Calculated properties

1. orthorhombic PdCs2I2Br4 in Cmmm: HSEsol magnetic moment 0.00 μ_B/atom
2. tetragonal Nb-W-Os compound NbW2Os in P42/mmc: r2SCAN magnetic moment 0.00 μ_B/atom
3. Sr2LuTa3O11 in R-3c: HSE06 calculated direct gap E_g^dir 5.66 eV, calculated E_g (with SOC) 5.46 eV, crystal density 8.28 g/cm³, E_compound − E_competing phases 34 meV/atom
4. orthorhombic lanthanum metaphosphate in C2221: r2SCAN cell volume per atom 14.0 Å³/atom; vs expt.: volume = 13.90 Å³/atom (diffraction)
5. monoclinic HfTeSe in C2/m: HSE06 calculated energy gap 0.34 eV
6. MgPo in P63mc: an optimally tuned hybrid (PBE-based) short-range HFX fraction α_SR (tuned) 44.0 %, Wannier function spread (tuning orbital) 3.14 Å²
7. rhombohedral magnesium titanium nitride (MgTiN2) in R-3m: rev-vdW-DF2 magnetic moment 0.00 μ_B/atom
8. orthorhombic MnBrCl in P212121: r²SCAN+U+rVV10 maximum altermagnetic splitting ΔE_max 0.33 eV, average altermagnetic (AM) splitting of opposite-spin bands 0.055 eV, energy of the lowest non-altermagnetic order relative to the lowest altermagnetic order 13.2 meV per magnetic atom
9. cubic palladium triphosphide in Im-3, compare: mixture: RPBE electronic band gap from the Hammer–Hansen–Nørskov (RPBE) functional 0.00 eV
10. Li2ZnSi4 in I-4, start: r²SCAN: GW (G₀W₀@r²SCAN) calculated energy gap 0.64 eV
11. orthorhombic Zr-Co-Ni-Al compound Zr4Co3Ni2Al3 in Amm2: r²SCAN+rVV10 calculated energy gap 0.00 eV
12. cubic La-Pd-Be compound LaPd3Be in Pm-3m: PBE cell volume per atom 17.9 Å³/atom
13. trigonal Si2O3ClF in P3: optB86b-vdW crystal density 1.98 g/cm³, E_compound − E_competing phases 32 meV/atom
14. NiAs-type PtSn in P63/mmc: rev-vdW-DF2 magnetic moment 0.00 μ_B/atom
15. trigonal Yb-Lu-Ga compound YbLuGa4 in P-3m1: r2SCAN shear modulus μ 36 GPa, elastic modulus 92 GPa
16. monoclinic lutetium scandium chloride (LuScCl3) in C2/m: HSEsol calculated energy gap 1.25 eV
17. tetragonal silver copper mercury chloride (AgCuHgCl4) in I-4: HSE06 ΔE_f -0.66 eV atom⁻¹
18. RbNaLu2O4 in R-3m: r²SCAN+rVV10 magnetic moment 0.00 μ_B/atom
19. monoclinic ZnEu2H4Br2 in C2: r2SCAN calculated energy gap 0.86 eV
20. rhombohedral lithium chromium tin oxide (Li2Cr3SnO8) in R-3m: r2SCAN (remark: the magnetic order is undecided) largest atomic magnetic moment 2.22 μ_B, spontaneous magnetization 0.00 T, magnitude of the spin polarisation of the Fermi-level density of states 0.0 %, energy by which FM order is favored over the best competing order -2 meV per magnetic atom
21. Ir4TeS5 in P21212: HSE06 calculated energy gap 1.20 eV
22. Rb2CuRhI6 in Fm-3m: r²SCAN+rVV10 ΔE_f -0.77 eV atom⁻¹
23. tetragonal InBa2O3F in P4/nmm: r2SCAN ΔE_f -2.81 eV atom⁻¹
24. NaCo2O4 in Pmma: r²SCAN+U magnetic moment 0.00 μ_B/atom
25. tetragonal potassium thorium chloride (K2ThCl6) in I4/m: r²SCAN+rVV10 cell volume per atom 30.6 Å³/atom
26. tetragonal cesium cobalt telluride (CsCo2Te2) in I4/mmm, no spin: r²SCAN+rVV10 ΔE_f -0.24 eV atom⁻¹
27. monoclinic Na2Mn2As3O11 in C2: PBE+U cell volume per atom 14.6 Å³/atom
28. Ba2Ti3O8 in P4bm: a learned potential, which relaxed it where DFT didn't volume after relaxation with a machine-learning potential only 16.38 Å³/atom, formation energy after relaxation with a machine-learned potential only -3.293 eV atom⁻¹, energy above hull after MLIP-only relaxation 116 meV/atom
29. cubic titanium rhodium boride (Ti2Rh6B) in Fm-3m: PBE shear modulus μ 113.4 GPa, elastic modulus 292 GPa
30. tetragonal Fe-Co-Ir compound Fe4CoIr3 in P4/mmm: PBE largest atomic magnetic moment 2.99 μ_B, spontaneous magnetization 0.00 T, magnitude of the spin polarisation of the Fermi-level density of states 0.0 %, energy by which FM order is favored over the best competing order -75 meV per magnetic atom
31. trigonal Rb2GeTeO6 in P-31c: r²SCAN+rVV10 shear modulus μ 43 GPa, elastic modulus 109 GPa
32. orthorhombic K2BaO4 in Ibam: HSE06 calculated direct gap E_g^dir 4.73 eV